| Crystal | Space group | System | Method | Remark | Result | lab value |
|---|---|---|---|---|---|---|
| Co5Ni3 | Cmmm | ε_[100] = +1.5%, uniaxial | r2SCAN | - | average volume per atom 10.7 A^3/atom | - |
| Ca3GeO | Imma | ε_[100] = -1%, uniaxial | HSE06 | - | calculated smallest valence-to-conduction band gap at the same k-point 0.587 eV; E(ε) − E(0) 0.838 meV atom⁻¹; uniaxial tensile stress (negative in compression) -1.287 GPa | Ca3GeO (Imma): optical gap 0.8 eV (from a Tauc plot for a direct gap, at room temperature, by diffuse reflectance, on a pressed powder) |
| ordered Si0.5Ge0.125Sn0.375 | P3m1 | +1.6% (0001) biaxial strain | GFN1-xTB (tight binding) | - | E(ε) − E(0) 4.406 meV atom⁻¹; mean biaxial stress (tension positive) 1.719 GPa | - |
| GdMnSi | P4/nmm | +1% (100) biaxial strain | TM | doubtful | total magnetic moment per atom 1.79 μB/atom | unstrained GdMnSi (PbFCl type, P4/nmm): saturation moment per atom 1.7 μB (77 K, magnetisation) |